DFT results

r2SCAN meta-GGA run on Ni₆GeSi (space group P4/mmm, tetragonal) finished: ρλ along the worst axis = 13.3 ×10⁻¹⁶ Ω m²
r2SCAN meta-GGA run on WPt8 (space group I4/mmm) finished: abs. cross section per particle volume (small sphere in water, 400–700 nm) = 8.3 μm²/μm³, abs. cross section per particle volume (small sphere in water, 700–1350 nm) = 2.6 μm²/μm³
r2SCAN meta-GGA run on Zr₂Co (space group Cmcm, orthorhombic) finished: mean imaginary dielectric constant ε₂ due to interband transitions at wavelengths of 800 to 2500 nm = 38
r2SCAN+rVV10 run on SrCaCe₂As₄ (space group P2/m, monoclinic) finished: electric field gradient V_zz at Sr = -1.58 ×10²¹ V/m², EFG asymmetry parameter η at the Sr site = 0.11, size of the Sr NMR quadrupolar coupling C_Q = 11.6 MHz, highest pure quadrupole resonance frequency of strontium = 1.94 MHz, electric field gradient V_zz at Ca = -0.52 ×10²¹ V/m², EFG asymmetry parameter η at the Ca site = 0.10
r2SCAN meta-GGA run on YNi4Sn (space group Cmmm) finished: Re(ε) at 633 nm = -8.9, Im(ε) at 633 nm = 16
r2SCAN+rVV10 shifted to the HSE06 gap run on C₈H₈Br₂CdN₂S₂ (space group P1̄, triclinic) finished: zero-frequency electronic refractive index = 1.88, ε_∞ = 3.54, refractive index at a wavelength of 589 nm = 1.94, static electronic birefringence = 0.305, birefringence at 589 nm = 0.352, Abbe number V_d = 21
r2SCAN meta-GGA run on VIrSi (space group Pnma, orthorhombic) finished: V-3d N(E_F) per eV per V atom = 0.13, Ir-5d N(E_F) per eV per Ir atom = 0.038, Si-3p N(E_F) per eV per Si atom = 0.019
r2SCAN meta-GGA run on VPdAsO (space group P4/nmm) finished: electric field gradient V_zz at V = 3.85 ×10²¹ V/m², EFG asymmetry parameter η at the V site = 0.00, size of the V NMR quadrupolar coupling C_Q = 4.84 MHz, highest pure quadrupole resonance frequency of vanadium = 1.04 MHz, electric field gradient V_zz at As = -10.3 ×10²¹ V/m², EFG asymmetry parameter η at the As site = 0.00
r2SCAN meta-GGA run on IrAsTe (space group P21/c) finished: m_e* = 0.47 m_0
r2SCAN meta-GGA run on Ho₂O₃ (space group Ia3̄, cubic) finished: incompressibility = 159 GPa; vs measured: bulk modulus = 155 GPa (powder, equation of state)
HSE06 hybrid DFT run on Rb₂PtNp₃O₁₂ (space group R3̄m, rhombohedral) finished: calculated direct band gap = 2.57 eV
r2SCAN meta-GGA run on Ba₂Ag₂ZnO₂Se₂ (space group I4/mmm, tetragonal) finished: m_h* (ab plane) = 0.58 m_0, hole effective mass along [001] = 3.2 m_0